Calculated properties

Q: What does r2SCAN+rVV10 give for Fe_Zn (next to 3 Se and 1 Te) in ordered ZnSe0.8Te0.2 (space group Cm) (substituted fraction x = 1/15)?
A: The energy of substitution is 1.26 eV.

Q: What does r²SCAN give for Se substituting for Br (site 1 of 2) in Li2BrI (space group Cm) (1 in 12)?
A: The net μ_spin per cell is 1 μB and the max. atomic spin moment ms is 0.556 μB.

Task: estimate the PBEsol result for the niobium copper carbide Nb2CuC (space group P6_3/mmc).
Answer: N(E) within ~0.2 eV of EF 0.718 states/eV per atom, G_Hill 52.30 GPa, VRH-averaged elastic modulus E 143.8 GPa, C11 311.1 GPa, C12 169.0 GPa and C13 129.1 GPa

Q: What does TASK give for CsClF2 (space group C2/m)?
A: The electron effective mass m* is 2.66 m_e.

Q: What does r2SCAN+SOC give for Ge (space group R-3m)?
A: The average volume per atom is 19.2 Å³/atom.
Experimentally, Ge (Fd-3m) has a volume of 22.64 Å³/atom (298 K, diffraction).

Q: What does PBEsol give for a (100)-oriented surface of CaMg5Ag2 intermetallic (space group Immm) (7.2 Å thick layer)?
A: The specific surface energy is 0.80 J/m².

Q: What does DD-r2SCANH give for neutral Sb_Sr in SrSbO2Cl (space group Cmcm) (30-atom supercell) (remark: doubtful)?
A: The computed largest gap near EF is 2.401 eV.

Q: What does HSE06 give for Co2Pd2Ni5 intermetallic (space group C2/m) (remark: doubtful: it relaxed to a cell whose proportions differ from the given one's by over 8%)?
A: The total magnetic moment per atom is 1.03 Bohr magnetons per atom.